First-principles data

orthorhombic EuLiPSe$_{4}$ (Ama2, orthorhombic) by vdW-DF-cx -> lattice parameter a 9.709 Å, unit cell dimension b 9.765 Å, c 7.220 Å [experimental value: a = 10.559, b = 10.415, c = 6.492 Å (crystal structure refinement, on the paper's own axes)]
double perovskite barium magnesium tungstate by revTPSS -> volume 13.3 Å³ per atom [experimental value: volume 13.35 Å³/atom (diffraction)]
monoclinic CDP (P2$_{1}$/m, monoclinic) by r²SCAN+D3 -> lattice parameter a 4.893 Å, unit cell dimension b 6.239 Å, c 7.784 Å, unit-cell angle β 107.77 deg [experimental value: a = 7.907, b = 6.388, c = 4.888 Å (monoclinic, paraelectric room-temperature phase, 300 K, powder X-ray diffraction, on the paper's own axes)]
CsCl-type CdTm (Pm-3m, cubic) by DFT-PBE -> lattice parameter a 3.697 Å [experimental value: a = 3.663 Å (CsCl type, 298 K)]
Tl3PS4 (Pnma) by HSE06+D3 -> lattice parameter a 8.663 Å, unit cell dimension b 10.637 Å, c 8.930 Å [experimental value: a = 8.733, b = 10.849, c = 8.959 Å (diffraction, on the paper's own axes)]
β-caesium sulfate by vdW-DF3-opt2 -> lattice parameter a 8.190 Å, unit cell dimension b 6.205 Å, c 10.860 Å [experimental value: a = 8.239, b = 6.256, c = 10.937 Å (diffraction, on the paper's own axes)]
perovskite erbium orthoferrite by RPBE -> enthalpy of formation -2.28 eV per atom [experimental value: formation enthalpy -1397 kJ/mol (compiled experimental thermochemistry)]
monoclinic Zn$_{2}$MoO$_{7}$Te (P2$_{1}$, monoclinic) by HSE06+D3 (remark: D3 may have made this false) -> calculated bandgap energy 4.90 eV